Computed values

ordered CaPd2As1.5Sb0.5 [P-4m2] / r2SCAN meta-GGA / average volume per atom 19.9 Å3/atom
U2Cu2In [P4/mbm] / GGA-PBEsol (remark: not the ground state) / lowest ω_opt(Γ) (< 0 if imaginary) 23.74 cm^-1
Y4SiGeTe2 [P2/m] / r2SCAN meta-GGA / average DOS within approximately ±0.4 eV of the Fermi level 0.168 states/eV per atom
FeSbO4 [I41/a], at 6 GPa / HSE06 hybrid DFT / magnetic moment 0.83 μB per atom
hexagonal SrNiO3 [P63/mmc] / TASK / effective mass of electrons 1.55 mₑ
C4N5S3 [P-1], at 3 GPa / HSE06+D3(BJ) / calculated bandgap energy 0.00 eV
C14H8Se2 [P2_1/c] / HSE06+D3(BJ) / average volume per atom 11.4 Å3/atom; vs lab value: volume 12.07 Å³/atom (298 K, diffraction)
CdGeBr4 [C2/m] / rev-vdW-DF2 (remark: doubtful) / hole eff. mass (directional harmonic avg.) 1.274 mₑ
Fe2Rh5Pd [I4/mmm] / r2SCAN meta-GGA / volumetric mass density 11.16 g cm⁻³ / mean nearest-neighbor separation 2.675 angstrom / unit-cell parameter a 5.385 angstrom / lattice parameter c 7.518 angstrom / mean Pd-site bond distance (CN = 12) 2.681 angstrom
Zr2Ir2Al3Ga [Cm], +2% biaxial strain in the (010) plane / r2SCAN meta-GGA / average DOS within approximately ±0.2 eV of the Fermi level 0.405 states/eV per atom / strain energy 8.398 meV/atom / mean in-plane normal stress in the tension-positive convention 3.716 GPa
PbAs [P6_3/mmc] / optPBE-vdW / average volume per atom 28.2 Å3/atom
SiO2 [P2_1/c] / DFT-LDA (remark: doubtful) / hole eff. mass (directional harmonic avg.) 2.790 mₑ
Ni6PtGe4 [P3m1], under +1.5% shear between [11-20] and [0001] / r2SCAN meta-GGA / mean nearest-neighbor separation 2.368 angstrom / distance from nickel to the closest atom in its first coordination shell 2.269 angstrom / longest Ni bond length in the first coordination shell 3.202 angstrom
Sc3Ga2Al2N7 [R3m], +2.4% uniaxial strain along [11-20] / r2SCAN meta-GGA (remark: doubtful) / effective mass of electrons 0.46 mₑ
Ru2PtNiAl4 [P4mm] / mBEEF / average DOS within approximately ±0.2 eV of the Fermi level 0.349 states/eV per atom
Sr2Mn4PbSi3 [Amm2] / HSEsol / magnetic moment 1.48 μB per atom
θ-MnN [I4/mmm] / LAK / average DOS within approximately ±0.4 eV of the Fermi level 0.285 states/eV per atom / largest local spin magnetic moment μ_spin 3.683 Bohr magnetons; vs lab value: MnN (theta-MnN, tetragonally distorted NaCl type, I4/mmm): ordered moment 3.3 μB (for Mn, 300 K, neutron powder diffraction)
Mg2Cd3ZnS6 [P2/m], uniaxial [001] strain of -2% / HSE06@PBE / calculated minimum vertical band gap 1.860 eV
Sn7Ge6Si [R3m] / PET-MAD-S 1.6 (machine-learned potential) / formation energy 0.06 eV/atom
K2FeF5 [P4/mmm] / GGA-PBEsol / largest local spin magnetic moment μ_spin 4.054 Bohr magnetons; vs lab value: K2FeF5 (Pna21): ordered moment 3 μB (for Fe, extrapolated to 0 K)
V2Nb2S5Se3 [Pm], spins alternating (001) planes / SOGGA11 / average DOS within approximately ±0.4 eV of the Fermi level 0.618 states/eV per atom / spin polarisation near the Fermi level 4.01 % / largest local spin magnetic moment μ_spin 0.462 Bohr magnetons
HfIrNi [Cmcm] / SevenNet-0 (machine-learned potential) / average volume per atom 15.7 Å3/atom
Hf5SnN8 [F-43m] / HSE06 hybrid DFT / calculated bandgap energy 2.05 eV
PbSi7C2 [Cm] / PET-OMat-S (machine-learned potential) / isotropic shear modulus μ (Hill approximation) 61.41 GPa / Young's modulus (Voigt–Reuss–Hill average) 152.2 GPa / Poisson's ratio from the Hill-averaged bulk and shear moduli 0.239 / longitudinal acoustic velocity (polycrystalline average) 6.661 km s⁻¹ / transverse sound velocity vt of the polycrystalline aggregate 3.902 km s⁻¹ / θD from the mean sound velocity 495.1 K